Computed values

Q: What does DFT (PBEsol) give for the (010) surface of ordered Mg₀.₅Cd₀.₅Te (Cm) (film 6.9 angstroms in thickness)?
A: The E_vac − E_VBM is 5.49 eV.

Q: What does r2SCAN meta-GGA give for ordered Cd₀.₅Zn₀.₅Si₀.₅Ge₀.₅As₂ (I-4)?
A: The compression modulus is 69 GPa.

Q: What does r²SCAN+SOC give for a substitutional vanadium impurity at the Ta site in TaWMoP₃ (R3) (substituted fraction x = 1/4)?
A: The electronic density of states near the Fermi level (within about 0.4 eV) is 0.445 states/eV per atom.

Task: estimate the r2SCAN meta-GGA result for TiRh3 (P63/mmc).
Answer: volume 14.0 Å³/atom
Experiment gives TiRh3 (Pm-3m) a volume of 13.96 Å³/atom (diffraction).

Task: estimate the DFT-LDA result for the (110) surface of Y₅Bi₄S (I4/m) (film 6.8 angstroms in thickness).
Answer: E_vac − EF 4.20 eV

Q: What does HSE06 hybrid DFT give for ordered Hf₀.₂Ti₀.₈C (I4/m)?
A: The electronic density of states near the Fermi level (within about 0.4 eV) is 0.102 states/eV per atom.

Task: estimate the HSE06 hybrid DFT result for the (0001) surface of MgNi₃ (P6₃/mmc) (film 6.2 angstroms in thickness).
Answer: electronic density of states near the Fermi level (within about 0.2 eV) 0.304 states/eV per atom, electron spin polarization in an energy window around EF -0.23 % and maximum site-projected spin moment 0.978 μ_B

Q: What does DFT (PBEsol) give for Zn4P2BrCl (I-4)?
A: The volume is 22.1 Å³/atom.